anhydrite (CaSO4) in Cmcm, -1.6% uniaxial strain along [100]
functional: DFT-PBEsol
frequency of the lowest Γ-point optical mode (negative values denote imaginary frequencies): 61.72 cm⁻¹
Tr(κL)/3 at 300 K: 5.143 W/mK
Tr(κL)/3 at 300 K with zero isotopic mass variance: 5.180 W/mK
observed: unstrained CaSO4 (anhydrite, Cmcm): thermal conductivity = 5.1 W/(m K)

Na4H4TeS3 in P1, no. 1
functional: DFT-PBEsol
transverse sound velocity vt of the polycrystalline aggregate: 2.075 km/s
ΘD (elastic): 264.9 K

TiMoSb in I4mm, no. 107
functional: DFT-PBEsol
C13: 118.2 GPa
C33: 303.1 GPa
C44: 68.12 GPa
direction-averaged ωp: 4.832 eV
free-carrier plasma energy in the ab plane: 4.226 eV
Drude plasma frequency for light polarized along c: 5.857 eV

Al2PSb in R3m, no. 160, 2 GPa
functional: DFT (LDA)
cell volume per atom: 24 Å^3/atom

AuGeP in R3m, no. 160
functional: BEEF-vdW
direction-averaged hole mass mh (harmonic mean): 0.211 m_0
polycrystalline shear modulus in the Voigt-Reuss-Hill approximation: 31.94 GPa
Young's modulus (Voigt–Reuss–Hill average): 82.09 GPa
C11: 99.06 GPa
C12: 21.33 GPa

SnSi4C5 in Imm2, no. 44
functional: vdW-DF3-opt1
direction-averaged hole mass mh (harmonic mean): 0.590 m_0

AlP in P-6m2, no. 187
functional: r²SCAN-L
E_form: -0.1 eV atom⁻¹
observed: AlP (F-43m): formation enthalpy = -0.8525 eV/atom (298 K, relative to white phosphorus)

Y2Ga in I4/mmm, no. 139
functional: DFT-HSE06
C13: 43.81 GPa
C33: 83.63 GPa
C44: 48.47 GPa
Poisson's ratio (Voigt–Reuss–Hill average): 0.232
longitudinal acoustic velocity (polycrystalline average): 4.495 km/s
transverse sound velocity vt of the polycrystalline aggregate: 2.655 km/s

AlB4N5 in I-4m2, no. 119, -1% uniaxial deformation along [110]
functional: PET-MAD-S 1.6 (machine-learned potential)
energy relative to the unstrained structure: 1.004 meV per atom
longitudinal stress in uniaxial tension (+) or compression (−): -4.887 GPa

AgMg3Zn2 in Amm2, no. 38
functional: PET-OMat-S (machine-learned potential)
E_form: -0.1 eV atom⁻¹

ScAg5Si in P4/mmm, no. 123, lattice parameters set to ScPt5Si values
functional: r²SCAN+SOC
computed bandgap: 0.0 eV

SrCaO2 in I41/amd
functional: PET-OMat-S (machine-learned potential)
C44: 61.49 GPa
Poisson's ratio (Voigt–Reuss–Hill average): 0.227
longitudinal acoustic velocity (polycrystalline average): 6.492 km/s
transverse sound velocity vt of the polycrystalline aggregate: 3.857 km/s
ΘD (elastic): 505.4 K

NaO in P6_3/mmc, no. 194, 4.5 GPa
functional: DFT-PBEsol
cell volume per atom: 11 Å^3/atom
observed: NaO (P-62m) at ambient pressure: volume = 12.40 Å³/atom (diffraction)

ε-Cu3Sn in Pmmn
functional: DFT-r2SCAN
remark: without LO-TO splitting
highest Γ-point phonon frequency: 220 cm⁻¹

W2Se3Te in P3m1, no. 156, under biaxial strain of +3% in the (0001) plane, other dimensions fixed
functional: r²SCAN+rVV10
energy relative to the unstrained structure: 25.74 meV per atom
mean in-plane normal stress in the tension-positive convention: 5.938 GPa

Rb2CaMgSb2 in P-4m2, no. 115
functional: DFT-PBEsol
bulk modulus K: 21 GPa

Ca2SnSiAs4 in I-4, no. 82
functional: DFT-r2SCAN
me*: 0.56 m_0

MgZn5O6 in P-3m1
functional: DFT-r2SCAN
cell volume per atom: 10 Å^3/atom

NaCl-type CdSe, +1% equibiaxial strain in (001)
functional: DFT-PBEsol
frequency of the lowest Γ-point optical mode (negative values denote imaginary frequencies): 83.27 cm⁻¹

Ta2TiN3 in P6_3/mmc, no. 194
functional: DFT-PBEsol
intrinsic resistivity at 300 K: 40 μΩ-cm

Co3NiFe4 in Im-3m, no. 229
functional: MEAM (force field)
cell volume per atom: 12 Å^3/atom

Pt2ZnCu5 in I4/mmm, no. 139
functional: r²SCAN+SOC
DOS within ~0.2 eV of EF: 0.224 states/eV per atom

Li3CeBi2 in P-3m1, no. 164, -1.5% equibiaxial strain in (10-10)
functional: r²SCAN+SOC
largest atomic spin magnetic moment: 1.009 μB
maximum absolute local orbital moment: 0.225 μB

W4Nb3 in R-3m, no. 166
functional: DFT-PBEsol
bulk modulus K: 259 GPa